First-principles data

Crystal	Space group	System	Theory	Remark	Result	experimental value
orthorhombic TiNiAl4	F222, #22	-	vdW-DF	-	near-Fermi-level density of states (DOS, window half-width ≈ 0.2 eV) 0.781 states/eV per atom	-
monoclinic WSe3O12	C2, #5	-1% axial strain in the [001] direction	HSE06	-	a 9.581 angstrom; unit-cell edge length b 7.924 angstrom; cell length c 4.524 angstrom; volumetric mass density 6.709 g cm⁻³; mean nearest-neighbour (NN) spacing 1.780 angstrom; smallest first-neighbour distance of oxygen 1.725 angstrom	-
C4H4N8	P21/c	-	r2SCAN+D4	doubtful	direction-averaged hole mass m_h (harmonic mean) 3.193 m₀	-
CuCN2	R-3m	-3% uniaxial strain along [0001]	r2SCAN	-	volume 10 Å^3/atom	unstrained CuCN2 (Cmcm): volume 10.86 Å³/atom (diffraction)
orthorhombic PtPdGe2	Pmn2_1, #31	+0.75% biaxial strain parallel to (001)	r2SCAN	-	computed bandgap 0.0 eV	-
monoclinic Li4Ge2S5O	Cm, #8	-	HSE06	-	a 6.424 angstrom; unit-cell edge length b 11.52 angstrom; cell length c 6.415 angstrom; volumetric mass density 2.671 g cm⁻³; mean nearest-neighbour (NN) spacing 2.148 angstrom; conventional unit-cell parameter β 113.8 °	-
monoclinic C6Cl4O2	P2_1/c, #14	under 1.5 GPa	DD-PBE0	-	computed bandgap 3.2 eV	-
triclinic Ga2TeSe2	P1, #1	-	HSE06	-	computed E_g^dir 2.034 eV	-
Ta5V3N8	Amm2	-	HSE06	-	computed bandgap 0.0 eV	-
cubic Cs2LiLaI6	Fm-3m, #225	-	PET-OMAD-S (machine-learned potential)	-	volume 43 Å^3/atom	-
rhombohedral Zr3TaMn8	R3m, #160	non-spin-polarized	SOGGA	-	near-Fermi-level density of states (DOS, window half-width ≈ 0.4 eV) 1.489 states/eV per atom	-
hexagonal Ta4ZnSnC2	P-6m2, #187	-	r2SCAN	-	volumetric mass density 12.94 g cm⁻³; mean nearest-neighbour (NN) spacing 2.359 angstrom; a 3.167 angstrom; cell length c 13.77 angstrom; average nearest-neighbor distance at the 12-coordinate Sn site 3.066 angstrom	-
monoclinic Rb2Si2Se5	C2/c, #15	-1.2% biaxial strain parallel to (001)	r2SCAN	-	computed bandgap 3.0 eV	-
orthorhombic CaSc2O4	Pnma, #62	under 5 GPa	rigid-ion Morse (force field)	-	volume 12 Å^3/atom	CaSc2O4 (Pnma) at ambient pressure: volume 11.80 Å³/atom (diffraction)
BaIrPtO6	P312	+1% biaxial strain in the (0001) plane, other dimensions held	r2SCAN+SOC	-	net magnetic moment μ 0.3 μB per atom	-
tetragonal MnFe4Co4Ni	P4mm, #99	-	r2SCAN	-	near-Fermi-level density of states (DOS, window half-width ≈ 0.2 eV) 0.841 states/eV per atom; spin polarization P close to the Fermi level -57.71 %; largest local spin magnetic moment μ_spin 3.099 Bohr magnetons	-
trigonal Rb2KNb3O9	P3m1, #156	under 6 GPa	HSE06	-	a 5.643 angstrom; cell length c 6.936 angstrom; volumetric mass density 5.492 g cm⁻³; mean nearest-neighbour (NN) spacing 2.056 angstrom; smallest first-neighbour distance of niobium 1.877 angstrom; largest Nb–ligand distance in the first coordination shell 1.882 angstrom	-
orthorhombic C2N2S3	Pnma, #62	-	MS-PBEl	-	CBM effective mass 0.87 m₀	-
In6AlP3As4	R3m	at 3 GPa	r2SCAN	-	near-Fermi-level density of states (DOS, window half-width ≈ 0.4 eV) 0.387 states/eV per atom	-
cubic HfFe4Pd	F-43m, #216	-	LDA	-	near-Fermi-level density of states (DOS, window half-width ≈ 0.2 eV) 1.189 states/eV per atom; spin polarization P close to the Fermi level -21.30 %; largest local spin magnetic moment μ_spin 1.536 Bohr magnetons	-
cubic MgAu2Ga	Fm-3m, #225	-	PBEsol	doubtful	mean magnitude of the group velocity on the Fermi surface 11.20 10⁵ m/s	-
TiSiC2	R3m	R3m order with 38% unlike pairs	PBEsol	-	direction-averaged hole mass m_h (harmonic mean) 1.862 m₀; relative energy vs. the R3m ordering with 25% heteroatomic pairs 23.25 meV/atom	-
Ti15In6Bi2As	Fmmm	-	PBEsol	-	near-Fermi-level density of states (DOS, window half-width ≈ 0.4 eV) 0.916 states/eV per atom	-
GeSi2	Cmcm	-	RPA@r2SCAN	-	formation energy per atom 0.6 eV/atom	-